{"compound": "MgBeSnPbP2As2", "space_group": "P1", "method": "SG4", "remark": "doubtful: the gap is so narrow that the bands may be crossed or inverted", "calculated bandgap energy [eV]": 0.04}
{"compound": "EuNiGe3", "space_group": "I4mm", "method": "PBEsol+U", "magnetic moment per atom [μB/atom]": 1.39, "lab value": "saturation moment per atom 1.4 μB (BaNiSn3-type tetragonal, single crystal, in a saturating field, 1.8 K, single-crystal magnetisation)"}
{"compound": "ZnPtSn", "space_group": "F-43m", "system": "using the MgPtSn cell parameters", "method": "PBEsol", "intrinsic resistivity at 300 K [micro-ohm cm]": 10.2}
{"compound": "Y2O3", "space_group": "C2/m", "method": "PBEsol", "static dielectric constant κ": 19.5, "lab value": "Y2O3 (Ia-3): static permittivity 15 (approximate value)"}
{"compound": "HfCu4ZnAl2", "space_group": "P4/mmm", "method": "LDA", "volume per atom [Å³/atom]": 13.3}
{"compound": "Nb3W3Mo3Mn2Fe", "space_group": "Imm2", "method": "SevenNet-0 (machine-learned potential)", "GH [GPa]": 38.82, "E_VRH [GPa]": 110.1, "highest phonon frequency at q = 0 for the cell used in the calculation [cm^-1]": 227.3, "mixing enthalpy with respect to F-43m NbWMoMn and F-43m NbWMoFe [meV per atom]": -9.007, "Poisson's ratio (Voigt–Reuss–Hill average)": 0.418, "longitudinal wave speed cL in a polycrystal [km/s]": 4.871}
{"compound": "ordered Cd0.75Zn0.25S0.125Se0.875", "space_group": "P3m1", "system": "+1.5% equibiaxial strain in (0001)", "method": "HISS", "calculated bandgap energy [eV]": 2.08}
{"compound": "Zn6TeS4Se", "space_group": "Cm", "method": "HSE06", "calculated bandgap energy [eV]": 2.87}